Within SCAN+rVV10, cubic C2GaInMn6 [#225] is found to have an electronic density of states near the Fermi level (within about 0.2 eV) of 0.440 states/eV per atom, a spin polarisation near the Fermi level of -48.32 % and a largest on-site spin moment of 3.368 μB.

monoclinic Fe2La2RuSi6Y [#12] was studied in r²SCAN, where its electronic density of states near the Fermi level (within about 0.4 eV) equals 0.659 states/eV per atom, its Γ-point frequency of the computational cell's topmost phonon branch equals 415.0 cm⁻¹ and its E_mix (ref. La2YFe3Si6 and La2YRu3Si6, both C2/m) equals -0.732 meV per atom.

cubic CGaLa3 [#221] was studied in PBEsol+SOC, where its electronic density of states near the Fermi level (within about 0.2 eV) equals 0.772 states/eV per atom.

Within HSE06, rhombohedral Hf3O [#167] is found to have an electronic density of states near the Fermi level (within about 0.2 eV) of 0.204 states/eV per atom.

tetragonal Ir2RhV [#123] was studied in LDA, where its electronic density of states near the Fermi level (within about 0.2 eV) equals 0.541 states/eV per atom and its Fermi-surface average of vF equals 4.939 10⁵ m/s.

When Ta2C (P-3m1) is measured, the volume is 13.77 Å³/atom (293 K, diffraction). Ta2C [R-3m] was studied in HSEsol, where its cell volume per atom equals 13.6 A^3/atom.

cubic AlCoIrTi [#216] (lattice fixed to that of HfIrCoAl) was studied in PBEsol, where its calculated band gap equals 0.00 eV.

Within HSE06+BSE, monoclinic aluminium niobate is found to have a binding energy Eb of the lowest-energy direct exciton of 1.078 eV, a photon energy of the first optically allowed exciton resonance of 4.436 eV and a n(589 nm) with excitonic effects of 2.084.

Within rVV10, monoclinic Hf2MoS4Se4Ta [#12] (remark: not the ground state) is found to have an electronic density of states near the Fermi level (within about 0.4 eV) of 0.394 states/eV per atom, a spin polarisation near the Fermi level of 18.74 %, an isotropic shear modulus μ (Hill approximation) of 24.53 GPa, a Hill-averaged Young's modulus of 59.10 GPa, a largest on-site spin moment of 1.522 μB and a polycrystalline Poisson's ratio ν (Hill average) of 0.204.

Within rVV10, Hf2PtS3Se3 [P3m1] is found to have an isotropic shear modulus μ (Hill approximation) of 27.56 GPa, a Hill-averaged Young's modulus of 67.88 GPa, an elastic tensor component C11 of 137.8 GPa, an elastic tensor component C12 of 31.78 GPa and an elastic tensor component C13 of 15.56 GPa.

Within r²SCAN, hexagonal Rh6TaW [#187] is found to have an enthalpy of formation of -0.46 eV per atom.

Within PBEsol+DMFT, hexagonal Co2In3Nb3 [#189] is found to have a maximum long-time d-shell magnetic moment in the paramagnetic phase of 0.557 μB, an instantaneous d-shell moment (maximum over sites) of 1.766 μB and a m*/m_band of 1.710.

Within PBEsol, tetragonal BCo2Ga2La [#123] (sheared by +3.38% between the [100] and [001] axes) is found to have a magnetic moment per atom of 0.23 μ_B/atom.

Within rev-vdW-DF2, Cd3SSeTe [Imm2] is found to have a direction-averaged hole mass mh (harmonic mean) of 0.117 m₀.

Within PBEsol, monoclinic BiK2LaS4 [#10] is found to have an electron effective mass m* of 0.41 m₀.

tetragonal CoIr5 [#123] was studied in vdW-DF-C09, where its magnetic moment per atom equals 0.23 μ_B/atom.

Within MACE-MPA-0 (machine-learned potential), Hf3ScTi4Sb4 [I4mm] (remark: without LO-TO splitting) is found to have a highest Γ-point phonon frequency of 245 cm⁻¹.

Within PET-OMat-S (machine-learned potential), Rb2Te5 [C2/m] is found to have an average lattice thermal conductivity at 300 K of 0.399 W/(m K) and an orientation-averaged phonon thermal conductivity at 300 K for isotopically pure material of 0.401 W/(m K).

Within vdW-DF2, tetragonal O5SbV [#129] is found to have an electron effective mass m* of 1.35 m₀.

In experiments on BeO (P63mc) at ambient pressure, the band gap is 10.6 eV. zincblende beryllia (at p = 2 GPa) was studied in r²SCAN, where its calculated Eg (direct) equals 8.585 eV.

Within r²SCAN, rhombohedral BiMgO3 [#148] ((10-10) plane strained biaxially by -2%) is found to have a lowest zone-center optical phonon frequency (negative if imaginary) of 96.14 cm⁻¹.

YRuO3 [Pnma] (+2.4% biaxial strain in the (010) plane) was studied in MACE-MPA-0 (machine-learned potential), where its lowest zone-center optical phonon frequency (negative if imaginary) equals 69.25 cm⁻¹.

tetragonal MoTa2W2 [#107] was studied in r²SCAN (remark: without LO-TO splitting), where its highest Γ-point phonon frequency equals 248 cm⁻¹.

Within PET-MAD-S 1.6 (machine-learned potential), triclinic B2BaSiTe6 [#1] (lattice fixed to that of BaB2SiSe6) is found to have a lowest zone-center optical phonon frequency (negative if imaginary) of 69.73 cm⁻¹.

Within PET-OMat-S (machine-learned potential), Ba2CaTe3 [P-3m1] is found to have an incompressibility of 31 GPa.

tetragonal OSSb [#139] was studied in HISS (remark: doubtful), where its calculated Eg (direct) equals 1.713 eV.

tetragonal LiO4RbW [#82] was studied in vdW-DF3-opt2, where its cell volume per atom equals 18.3 A^3/atom.

When CdSe6Zn5 (alloy, F-43m) is measured, the band gap is 2.43 eV (295 K, free-exciton photoluminescence). rhombohedral CdSe6Zn5 [#160] was studied in HSE06, where its calculated Eg (direct) equals 1.957 eV.

tetragonal CsIn2KPb2 [#99] was studied in MACE-MPA-0 (machine-learned potential), where its enthalpy of formation equals -0.20 eV per atom.

tetragonal AuCsS2 [#127] (lattice fixed to that of RbAuS2) was studied in HSEsol, where its calculated Eg (direct) equals 2.395 eV.

In the lab, CdS (F-43m) shows a highest zone-centre phonon of 246 cm⁻¹ (film, 4.1 nm, 100 K, in situ resonant Raman). Within r²SCAN, hawleyite (cadmium sulphide) (sheared by +2.25% between the [001] and [110] axes) (remark: without LO-TO splitting) is found to have a highest Γ-point phonon frequency of 228 cm⁻¹.

tetragonal AgTiZr2 [#123] was studied in HSE06, where its incompressibility equals 105 GPa.